{"compound": "InAl4P3As2", "space_group": "Cm", "system": "Ge substituting for P (next to 4 Al), 1 in 9", "method": "WC", "remark": "doubtful: the moment doesn't fit the electron count, so bands are partly filled on this k-mesh", "computed largest spacing between adjacent energy levels near the Fermi level [eV]": 1.171, "computed energy of the lowest unoccupied state relative to the highest occupied state [eV]": 0.000}
{"compound": "nickel disilicide", "space_group": "I4/mcm", "system": "neutral vacant silicon site (VSi), under +0.8% of biaxial strain in the (001) plane, 24-atom cell, Si-rich", "method": "PBEsol", "formation energy E_f [eV]": 0.57}
{"compound": "silicon(IV) oxide", "space_group": "P1", "system": "substitutional gallium on the silicon site (GaSi) (site 2 of 4), 1 in 8", "method": "PBEsol", "cell length a [Å]": 4.973, "cell length b [Å]": 7.115, "unit-cell parameter c [Å]": 7.258, "mean distance between the dopant and its 4 nearest neighbours [Å]": 1.818, "per-atom volume change ΔV/V0 [%]": 1.858}
{"compound": "Ga3AlAs4", "space_group": "Pmm2", "system": "Zn substituting for Al, 1 in 4", "method": "PBEsol", "cell length a [Å]": 4.022, "cell length b [Å]": 8.033, "unit-cell parameter c [Å]": 5.677, "mean distance between the dopant and its 4 nearest neighbours [Å]": 2.426, "per-atom volume change ΔV/V0 [%]": -0.370}
{"compound": "NbMo₂", "space_group": "P3̄m1", "method": "PBEsol", "V/N [Å³/atom]": 16.4}
{"compound": "tetragonal WSi2", "space_group": "I4/mmm", "system": "(101) surface, 14.8 Å film", "method": "LDA", "density of states within about 0.2 eV of the Fermi energy [states/eV per atom]": 0.373}
{"compound": "ordered AlP₀.₂₅As₀.₅Sb₀.₂₅(112̄0) surface", "space_group": "R3m", "system": "10.2 Å film", "method": "AM05", "computed smallest valence-to-conduction band gap at the same k-point [eV]": 0.820}
{"compound": "In₂GaP₃(100) surface", "space_group": "I4̄m2", "system": "8.1 Å film", "method": "PBEsol", "E_vac − E_CBM [eV]": 4.08}
{"compound": "Ni₂PtPd₃Si₃", "space_group": "Amm2", "method": "PBEsol", "average bond length from Ni to its 4 closest atoms [Å]": 2.551}
{"compound": "GeSSe", "space_group": "C2", "method": "PBE+D3(BJ)", "computed largest spacing between adjacent energy levels near the Fermi level [eV]": 1.633, "computed energy of the lowest unoccupied state relative to the highest occupied state [eV]": 1.633}
{"compound": "YZnAsO(100) surface", "space_group": "P4/nmm", "system": "5.9 Å film", "method": "PBE", "ionisation energy [eV]": 3.49}
{"compound": "InGaTe₅", "space_group": "I4̄", "method": "PBEsol", "orientationally averaged effective hole mass (harmonic average) [m₀]": 0.294, "Voigt–Reuss–Hill shear modulus [GPa]": 17.05, "VRH Young's modulus [GPa]": 40.21, "highest zone-center phonon frequency of the computed cell [cm^-1]": 207.6, "mixing enthalpy with respect to I4/m Ga₂Te₅ and I4/m In₂Te₅ [meV atom⁻¹]": 4.784, "Poisson's ratio (Voigt–Reuss–Hill average)": 0.179}
{"compound": "ordered In₀.₅Ga₀.₅S₀.₅Se₀.₅", "space_group": "P6₃mc", "system": "nanosheet, 2 layers", "method": "r²SCAN+D3(BJ)", "remark": "doubtful", "ionisation energy [eV]": 5.50}
{"compound": "Ta₄N₅(001) surface", "space_group": "I4/m", "system": "6.4 Å film", "method": "r²SCAN", "γ_surf [J/m2]": 1.61}
{"compound": "SnGa₄Se₇", "space_group": "Pc", "method": "SCAN", "computed largest spacing between adjacent energy levels near the Fermi level [eV]": 2.041, "computed energy of the lowest unoccupied state relative to the highest occupied state [eV]": 2.041, "experiment": "band gap = 2.55 eV (monoclinic, single crystal)"}
{"compound": "Li2TaNbO6", "space_group": "R3", "system": "Mo substituting for Ta, 1 in 4", "method": "PBE", "remark": "doubtful", "net spin magnetization integrated over the cell [μ_B]": 0.333, "largest on-site spin moment [μ_B]": 0.263}
{"compound": "ordered Hf₀.₅Zr₀.₅O₂", "space_group": "Pc", "method": "PBE", "shortest interatomic distance d_min [Å]": 2.042}
{"compound": "SnPtS₂Se₂", "space_group": "Pm", "system": "substitutional antimony on the selenium site (SbSe) (next to 2 Pt and 1 Sn), 1 in 8", "method": "PBE", "remark": "doubtful: it includes the strain energy of another functional's geometry", "energy of substitution [eV]": 0.88}
{"compound": "ordered Sc₀.₅Ga₀.₅N", "space_group": "R3̄m", "system": "neutral vacant nitrogen site (VN), 28-atom cell, from the pure elements", "method": "r²SCAN", "formation energy E_f [eV]": 3.85}
{"compound": "zinc-blende CdSe", "space_group": "F-43m", "method": "PET-OMat-S (machine-learned potential)", "longitudinal acoustic velocity (polycrystalline average) [km/s]": 3.506, "aggregate shear-wave velocity VS [km/s]": 1.712, "Debye temperature from elastic wave velocities [K]": 184.4, "experiment": "CdSe (P63mc): longitudinal speed of sound = 3.86 km/s (single crystal, 300 K, piezoelectrically active mode), transverse speed of sound = 1.622 km/s (polycrystal, 295 K, ultrasonic pulse-echo), Debye temperature = 181.7 K (at 0 K)"}
{"compound": "TiGeO₄(001) surface", "space_group": "P4̄2₁m", "system": "11.8 Å film", "method": "SevenNet-l3i5 (machine-learned potential)", "γ_surf [J/m2]": 1.88}
{"compound": "cadmium monoantimonide(001) surface", "space_group": "Pbca", "system": "8.7 Å film", "method": "r²SCAN", "remark": "doubtful: it includes the strain energy of another functional's geometry", "γ_surf [J/m2]": 0.31}
{"compound": "ordered Hf₀.₇₅Ti₀.₂₅N", "space_group": "R3̄m", "system": "substitutional carbon on the nitrogen site (CN) (next to 6 Hf), 1 in 16", "method": "PBE", "energy of substitution [eV]": 1.17}
{"compound": "IrPd₂NiGe₂", "space_group": "P4̄m2", "method": "PBE", "density of states within about 0.2 eV of the Fermi energy [states/eV per atom]": 0.386}